At the optB88-vdW level, HSF (space group P212121) (remark: doubtful: it relaxed to a cell whose proportions differ from the given one's by over 8%) shows a cell volume per atom of 12 Å^3/atom. According to BEEF-vdW, NdInOSe2 (space group P4/nmm) (at a pressure of 3 GPa) has a cell volume per atom of 22 Å^3/atom. According to DFT (PBEsol), Ta2VRh (space group P4/mmm) has a cell volume per atom of 15 Å^3/atom. At the DFT-LDA level, LiCuGa2Se4 (space group I-42m) shows a cell volume per atom of 21 Å^3/atom. At the PBEsol0 level, Pb7S3Se4 (space group R3m) shows a cell volume per atom of 27 Å^3/atom. At the LAK level, MoPt2-type WPt2 (at a pressure of 8 GPa) shows a cell volume per atom of 15 Å^3/atom. At the DFT (PBEsol) level, Y3ScS4 (space group Pm-3m) shows a cell volume per atom of 20 Å^3/atom. According to rVV10, ZrTeHBr (space group R3m) has a cell volume per atom of 22 Å^3/atom. According to DFT (PBEsol), Al2PBi (space group I-42d) (+3% [001] uniaxial strain) has a cell volume per atom of 26 Å^3/atom. At the hybrid DFT (HSE06) level, Y2CuZnBi2O2 (space group P-4m2) shows a cell volume per atom of 20 Å^3/atom. According to DFT (PBEsol), BaCaGa (space group I4mm) has a cell volume per atom of 34 Å^3/atom. At the PET-MAD-S 1.6 (machine-learned potential) level, MgCdSe2 (space group P1) shows a cell volume per atom of 27 Å^3/atom. According to optPBE-vdW, TiNi2Pt2 (space group C2/m) has a cell volume per atom of 14 Å^3/atom. At the hybrid DFT (HSE06) level, BaZnGe (space group P63/mmc) (+1.6% biaxial strain in the (0001) plane) shows a cell volume per atom of 29 Å^3/atom. In experiments on unstrained BaZnGe (P63/mmc), the volume is 27.68 Å³/atom (diffraction). According to hybrid DFT (HSE06), Mg4SnSe5 (space group Immm) has a cell volume per atom of 22 Å^3/atom. According to rVV10, PtGa2S4 (space group C2/m) has a cell volume per atom of 21 Å^3/atom. At the MACE-MPA-0 (machine-learned potential) level, CaYNO (space group P4/mmm) shows a cell volume per atom of 15 Å^3/atom. At the r²SCAN+SOC level, LaPtAs (space group P63/mmc) shows a cell volume per atom of 23 Å^3/atom. At the r²SCAN+SOC level, Cu3Au2Sn (space group C2/m) (ε_biax = -3% in the (010) plane) shows a cell volume per atom of 15 Å^3/atom. According to hybrid DFT (HSE06), Ta6GaSi (space group Pm-3) has a cell volume per atom of 17 Å^3/atom. At the DFT (PBEsol) level, C15 NbCr2 (-0.8% [001] uniaxial strain) shows a cell volume per atom of 13 Å^3/atom. In the lab, unstrained NbCr2 (Fd-3m) shows a volume of 14.13 Å³/atom (diffraction). According to DFT-LDA, Sc3Bi2S (space group C2/m) has a cell volume per atom of 22 Å^3/atom. At the DFT (PBEsol) level, Ti3NbCu2 (space group P4/mmm) shows a cell volume per atom of 15 Å^3/atom. According to DFT (r2SCAN), SiC3O8 (space group C2) has a cell volume per atom of 9 Å^3/atom.